Computed values

| compound | space group | case | experiment | method | remark | result |
|---|---|---|---|---|---|---|
| MoWSe$_4$ (molybdenum tungsten selenide) | P-3m1 | vanadium substitutional on tungsten, sublattice concentration 1/6 | - | MACE-MPA-0+D3(BJ) (machine-learned potential) | - | substitution energy -0.28 eV |
| Zr$_2$SiGe | Pmn2$_1$ | - | - | r2SCAN+D3(BJ) | - | formation energy -0.97 eV per atom |
| WRe$_2$O$_9$ (tungsten rhenium oxide) | P4/mmm | - | - | DFT (PBEsol) | - | formation energy -1.84 eV per atom |
| elpasolite Cs2KScCl6 | Fm-3m | (110) surface, 15.7 Å film | - | DFT-LDA | - | ionization potential 6.65 eV |
| ZrSi | - | (010) film, about 8 Å thick, with Sn for the outermost Si | - | WC | - | work function 4.22 eV |
| W2GeSi3 | Amm2 | - | - | DFT (PBE) | - | volume 14.1 Å³ per atom |
| Al$_3$As$_2$Sb | P3m1 | (11-20) slab, film thickness 10.3 Å | - | SCAN | doubtful: it includes the strain energy of another functional's geometry | surface energy 0.73 J/m² |
| rhombohedral AlAuNi₂Sb₂ | R3m, No. 160 | Pb_Sb (4-fold site), substituted fraction x = 1/8 | - | r2SCAN meta-GGA | doubtful: it includes the strain energy of another functional's geometry | substitution energy 0.76 eV |
| 1T-HfSe2 | P-3m1 | Zr substituting for Hf, 1 in 9 | undoped HfSe2 (P-3m1): band gap 1.13 eV | PBE+D3(BJ) | - | computed widest gap near the Fermi level 0.235 eV; computed gap between filled and empty levels 0.235 eV |
| CdO (cadmium oxide) | F-43m | - | CdO (Fm-3m): volume 12.95 Å³/atom (diffraction) | DFT-LDA | - | volume 15.8 Å³ per atom |
| intermetallic ZrScAg$_6$ | P-6m2 | - | - | MACE-MPA-0 (machine-learned potential) | - | formation energy -0.09 eV per atom |
| In$_2$GaAl$_3$N$_6$ (indium gallium aluminum nitride) | Cm | - | - | DFT (PBEsol) | - | lattice constant a 12.01 Å; lattice constant b 3.246 Å; lattice constant c 7.731 Å |
| Ru$_3$PtO$_8$ (ruthenium platinum oxide) | Cmmm | nitrogen substitutional on oxygen (site 2 of 3), with 6.25% nitrogen | - | DFT (PBE) | doubtful: the average over energy may be far from the value at the Fermi level itself, and can even change the other way | density of states within about 0.4 eV of the Fermi level 0.514 states/eV per atom |
| InGa$_5$N$_6$ (indium gallium nitride) | P31m | (10-10) slab, film thickness 14.6 Å | - | HSE06@PBE | - | electron affinity 4.15 eV |
| HfZrGe$_2$O$_8$ | I-4 | aluminum substitutional on germanium (site 2 of 2), sublattice concentration 1/4 | - | WC | - | net spin moment of the cell 1 μB; largest spin moment on one atom 0.127 μB |
| TaWN$_2$ (tantalum tungsten nitride) | Pmm2 | arsenic substitutional on nitrogen (next to 6 Ta), sublattice concentration 1/12 | - | DFT (PBE) | - | density of states within about 0.4 eV of the Fermi level 0.380 states/eV per atom |
| intermetallic TiNb$_2$Mo$_4$ | Cm | hafnium substitutional on niobium (14-fold site), sublattice concentration 1/8 | - | r2SCAN+SOC | doubtful: it includes the strain energy of another functional's geometry | substitution energy 0.39 eV |
| Al5GaSe6 | - | sheet | - | HSE03 | - | computed band gap 2.57 eV |
| chalcopyrite AgGaSe2 | I-42d | - | band gap 1.74 eV (chalcopyrite, direct) | DFT (PBE) | - | computed band gap 0.34 eV |
| Li$_{16}$Nb$_2$N$_8$O | R-3 | neutral vacant nitrogen site (site 1 of 2), pure-element reservoirs, 27-atom supercell | - | SevenNet-l3i5 (machine-learned potential) | - | formation energy 4.23 eV |
| intermetallic Ni$_2$Al$_5$ | P6$_3$/mmc | - | - | r2SCAN+rVV10 | doubtful: it includes the strain energy of another functional's geometry | formation energy -0.43 eV per atom |
| wurtzite AlSb | - | (10-10) slab, film thickness 11.4 Å | bulk AlSb (F-43m): smallest direct gap 2.21 eV (298 K) | DFT (PBE) | - | computed smallest direct gap 1.093 eV |
| MgAu$_2$SiS$_4$ | Pmn2$_1$ | - | - | HSE06@PBE | - | computed smallest direct gap 2.661 eV |
| double perovskite La$_2$CoRuO$_6$ | - | (010) slab, film thickness 8.6 Å | - | DFT (PBE) | - | mean distance to the nearest neighbour 2.059 Å; distance between the film's outermost nuclei 7.708 Å; shortest distance between two atoms 1.926 Å |
| Au$_2$WS$_4$ (gold tungsten sulfide) | P-42m | - | - | PBE+D3(BJ) | - | elastic constant C13 8.53 GPa; elastic constant C33 31.01 GPa; elastic constant C44 8.79 GPa; Poisson's ratio (Hill average) 0.259 |
| Sn$_2$GeSi | P3m1 | (11-20) slab, d$_{slab}$ = 4.3 Å, hydrogen termination | - | DFT (PBE) | - | surface energy relative to the bulk and H2 molecules 0.194 J/m² |
| low cristobalite (SiO$_2$) | - | (001) slab, film thickness 8.8 Å | - | DFT (PBEsol) | - | mean distance to the nearest neighbour 1.602 Å; distance between the film's outermost nuclei 7.871 Å; shortest distance between two atoms 1.529 Å |
| TiMoS2Se2 | P3m1 | neutral Mo vacancy, 24-atom cell | - | PBE+D3(BJ) | - | density of states within about 0.4 eV of the Fermi level 0.481 states/eV per atom |
| rutile WO2 | P42/mnm | (100) surface, 5.0 Å film | - | DFT (PBE) | - | mean distance to the nearest neighbour 1.955 Å; distance between the film's outermost nuclei 5.160 Å; shortest distance between two atoms 1.954 Å |
| GeSi2O6 | C2 | N substituting for O (site 3 of 3), 2.78% N | - | HSE06@PBE | doubtful | computed widest gap near the Fermi level 3.109 eV |
| IrCoGeSi | P2$_1$ | (100) slab, film thickness 18.4 Å | - | DFT (PBEsol) | - | surface energy 1.90 J/m² |
| TiHfSe4 | P-3m1 | Bi substituting for Hf, 1 in 4 | - | rev-vdW-DF2 | - | substitution energy 4.41 eV |